| crystal | space group | case | functional | cell volume per atom [Å3/atom] | experiment |
|---|---|---|---|---|---|
| MgYAg2 | P4/mmm, No. 123 | - | HSEsol | 20.8 | - |
| Sc2AgZn | Cmcm, No. 63 | - | DFT-LDA | 17.7 | - |
| NbPd3 | P63/mmc | - | PET-OMat-S (machine-learned potential) | 15.6 | NbPd3 (I4/mmm): volume 14.90 Å³/atom (diffraction) |
| 10H-SiC | P3m1 | at 4 GPa | GFN1-xTB (tight binding) | 11.1 | SiC (P3m1) at ambient pressure: volume 10.34 Å³/atom (diffraction) |
| Al3BN2P2 | P-4m2, No. 115 | +0.8% (001) biaxial strain | DFT-LDA | 12.6 | - |
| AgGa3As2S2 | P-4m2 | - | optB88-vdW | 23.4 | - |
| Y3TaS7 | Cmcm, No. 63 | - | DFT (r2SCAN) | 23.2 | - |
| RbK2Bi | Fm-3m | - | DFT (PBEsol) | 40.1 | - |